Calculated properties

* ZrHfC2 [No. 123]: DFT-PBEsol volume 12.5 Å³ per atom
* TaNbC [No. 156], constrained to the TaNbN lattice: DFT-r2SCAN calculated band gap 0.00 eV
* AlIn2P2As [No. 119]: DFT-PBEsol transverse speed of sound in a polycrystal 2.740 km/s, elastic Debye temperature 313.7 K
* LaAu2B2 [No. 139], constrained to the LaCo2B2 lattice: r²SCAN+rVV10 calculated band gap 0.00 eV
* InGaN2 [No. 156], biaxially strained by -3% in the (0001) plane: DFT-PBEsol shear modulus (Hill average) 71.87 GPa, Young's modulus (Hill average) 190.7 GPa, elastic constant C11 285.0 GPa, elastic constant C12 138.3 GPa, elastic constant C13 110.1 GPa
* InP, under uniaxial strain of +3% in the [001] direction: Vashishta (force field) energy relative to the unstrained cell 4.245 meV/atom, uniaxial stress, positive in tension 1.635 GPa
* 2H-SnS2 [No. 164]: PBE+D3 mean electron effective mass 0.39 electron masses
* MgHgS2 [No. 115]: PBEsol on HSE06 bands with spin–orbit coupling (remark: doubtful) electron mobility at 300 K (mean over directions) 209.0 cm²/(V s), electron mobility at 300 K (in the basal plane) 207.1 cm²/(V s), electron mobility at 300 K (along c) 212.8 cm²/(V s), electron mobility at 300 K (in the strained plane, on average) 207.1 cm²/(V s), electron mobility at 300 K (normal to the strained plane) 212.8 cm²/(V s)
* fluorite TiO2 [No. 225]: DFT-r2SCAN formation energy -3.10 eV per atom [experiment: TiO2 (phase not stated): formation enthalpy = -944.7 kJ/mol (298 K)]
* LiF, biaxially strained by -0.5% in the (111) plane: DFT-PBEsol mean electron effective mass 0.89 electron masses
* NaAg2 [No. 227]: DFT-PBE volume 21.8 Å³ per atom [experiment: volume = 20.72 Å³/atom (diffraction)]
* NiCu2Pt [F-43m]: DFT (LDA) net magnetic moment 0.00 μB per atom